* WMoO6 [P21]: PET-MAD-S 1.6 (machine-learned potential) (remark: doubtful: this method may have relaxed the cell to another structure than the given one) volume per atom 13.7 A^3/atom
* α-quartz silicon dioxide [P3221]: DFT (PBEsol) volume per atom 12.9 A^3/atom [measured: volume 12.56 Å³/atom (298 K, diffraction)]
* HgPbS2 [I4/mcm]: r2SCAN meta-GGA volume per atom 23.0 A^3/atom
* wurtzite aluminium antimonide [P63mc], (11-20) plane strained biaxially by -0.5%: PET-OMat-S (machine-learned potential) volume per atom 30.0 A^3/atom [measured: unstrained AlSb (F-43m): volume 28.86 Å³/atom (diffraction)]
* NaScF4 (sodium tetrafluoroscandate) [P-6], (11-20) plane strained biaxially by +2%: DFT (PBEsol) volume per atom 10.8 A^3/atom [measured: unstrained NaScF4 (P31): volume 12.50 Å³/atom (293 K, diffraction)]
* TiSi (titanium monosilicide) [Fm-3m]: DFT (PBEsol) volume per atom 16.0 A^3/atom
* W2O3S3 [Cmmm]: CHGNet 0.3.0 (machine-learned potential) volume per atom 20.1 A^3/atom
* 6H-carborundum [P63mc], (11-20) plane strained biaxially by -1.2%: DFT (PBEsol) volume per atom 10.1 A^3/atom [measured: unstrained SiC (6-layer polytype, P63mc): volume 10.36 Å³/atom (diffraction)]